In the lab, Rb2Se (Fm-3m) shows a volume of 42.97 Å³/atom (diffraction). Calculations on antifluorite rubidium selenide (Fm-3m) with GGA-PBEsol yield an average volume per atom of 42.0 Å³/atom.
When unstrained NiSi3P4 (I-42m) is measured, the volume is 17.22 Å³/atom (diffraction). Calculations on NiSi3P4 (I-42m) (+1% biaxial strain in the (001) plane) with r2SCAN meta-GGA yield an average volume per atom of 17.5 Å³/atom.
Experimentally, LiPdAl2 (Fm-3m) has a volume of 13.81 Å³/atom (diffraction). With optB88-vdW, we obtain for LiPdAl2 (Fm-3m) an average volume per atom of 14.6 Å³/atom.
When unstrained CdTe (F-43m) is measured, the volume is 34.01 Å³/atom (diffraction). With GGA-PBEsol, we obtain for zinc-blende CdTe (F-43m) (-1.5% uniaxial strain along [001]) an average volume per atom of 34.3 Å³/atom.
Calculations on AlMoNbC (P-6m2) with GGA-PBE yield an average volume per atom of 14.1 Å³/atom.
With MACE-MPA-0 (machine-learned potential), we obtain for B2 MoW (Pm-3m) an average volume per atom of 15.8 Å³/atom.
Experimentally, unstrained YB2 (P6/mmm) has a volume of 11.98 Å³/atom (diffraction). With PET-MAD-S 1.6 (machine-learned potential), we obtain for AlB2-type yttrium diboride (-0.75% isotropic strain within the (10-10) plane) an average volume per atom of 12.1 Å³/atom.
Calculations on AgCdSb (F-43m) with GGA-PBEsol yield an average volume per atom of 23.4 Å³/atom.
With MS2, we obtain for ScAlN2 (P-4m2) an average volume per atom of 12.4 Å³/atom.
With PET-OMat-S+D3(BJ) (machine-learned potential), we obtain for Al2AsP (P-4m2) ((3,3) superlattice) an average volume per atom of 21.5 Å³/atom.
Calculations on antiperovskite Ti3InC (Pm-3m) with PET-OMAD-S (machine-learned potential) yield an average volume per atom of 14.8 Å³/atom.
In experiments on unstrained AgLi (Pm-3m), the volume is 15.90 Å³/atom (diffraction). With GGA-PBEsol, we obtain for CsCl-type AgLi (+2% isotropic strain within the (110) plane) an average volume per atom of 15.3 Å³/atom.